Within GW (G0W0 from r2SCAN), TlGaTe2 in I4/mcm (start: r²SCAN) is found to have a theoretical energy gap of 1.2 eV. As measured, it has a band gap of 0.84 eV (thermal gap from electrical transport).
Within HSE, Ag2HgGeTe3Se in Cm is found to have a theoretical energy gap of 0.5 eV.
CdZn15Be16Te32 in I-4m2 was studied in HSEsol, where its theoretical energy gap equals 2.4 eV.
Within HSEsol, wurtzite-derived Mg2SbN3 in Cmc21 is found to have a theoretical energy gap of 2.8 eV.